Benchmark for kieserite (MgSO4·H2O)

Density
- expt.: 2.571 g/cm³ (kieserite, X-ray)
- calculated, DFT (PBEsol): 2.57 g/cm³
- calculated, r2SCAN+rVV10: 2.64 g/cm³
- calculated, hybrid DFT (HSE06): 2.54 g/cm³
- calculated, HSE06+D3: 2.64 g/cm³
- calculated, DFT (r2SCAN): 2.58 g/cm³
- calculated, DFT (PBE): 2.46 g/cm³

Bulk modulus
- expt.: 48.1 GPa (high-pressure XRD)
- calculated, hybrid DFT (HSE06): 54 GPa
- calculated, r2SCAN+rVV10: 62 GPa
- calculated, DFT (r2SCAN): 57.9 GPa

Formation energy
- expt.: -1602.1 kJ/mol for MgSO4(H2O), or -1.845 eV/atom (formation enthalpy, kieserite, 298 K)
- calculated, DFT (r2SCAN): -1.797 eV/atom
- calculated, r2SCAN+rVV10: -1.841 eV/atom
- calculated, HSE06+D3: -1.792 eV/atom
- calculated, SevenNet-l3i5 (machine-learned potential): -1.668 eV/atom
- calculated, hybrid DFT (HSE06): -1.741 eV/atom
- calculated, DFT (PBEsol): -1.768 eV/atom
- calculated, DFT (PBE): -1.654 eV/atom